When Ca4PdSe6 (R-3c) is calculated with GGA-PBEsol (remark: without LO-TO splitting), the highest zone-center phonon is 236 cm⁻¹.

When Hf$_3$V$_2$Ti$_3$ (Immm) (P = 12 GPa) is calculated with r²SCAN, the density of states within about 0.2 eV of the Fermi level is 1.586 states/eV per atom.

We ran vdW-DF on CaSc2CSn (P4/mmm) and found that its density of states within about 0.2 eV of the Fermi level is 0.136 states/eV per atom.

We ran r2SCAN+D3(BJ) on C$_5$FeO$_5$ (C2/c) (remark: without LO-TO splitting) and found that its highest zone-center phonon is 2160 cm⁻¹. Experiment gives it a highest zone-centre phonon of 2116 cm⁻¹ (120 K, Raman spectroscopy).

When SnCd$_2$GeP$_3$As (Pm) is calculated with GGA-PBEsol, the calculated band gap is 0.00 eV.

When InAg$_2$F$_5$ (Cmcm) ((010) biaxial strain, ε = -0.5%) is calculated with r²SCAN, the volume is 17.2 Å³ per atom.

We ran PET-MAD-S 1.6 (machine-learned potential) on Cd$_3$Mg$_2$SeTe$_4$ (Cm) (remark: without LO-TO splitting) and found that its highest zone-center phonon is 275 cm⁻¹.

We ran optB88-vdW on PdRhMo$_6$ (Pm$\bar{3}$) and found that its volume is 15.5 Å³ per atom.

We ran DFT-LDA on Zn$_4$Cd$_2$S$_5$Te (P3) ((0001) biaxial strain, ε = -3%) and found that its calculated band gap is 1.54 eV.

When CuCa$_2$F$_8$ (C2/m) ((010) biaxial strain, ε = +1%) is calculated with PBEsol+DMFT, the largest lasting moment of a d shell in the paramagnet is 0.853 μB, the largest instantaneous moment of a d shell is 1.278 μB and the mass enhancement of the quasiparticles is 3.075.

We ran GLLB-SC on CdZn5Se4Te2 (P31m) (+1.6% biaxial strain in the (0001) plane) and found that its electron effective mass is 0.11 electron masses.

When TiBi$_2$SrO$_6$ (R3) (P = 6 GPa) is calculated with GGA-PBEsol, the volume is 13.8 Å³ per atom.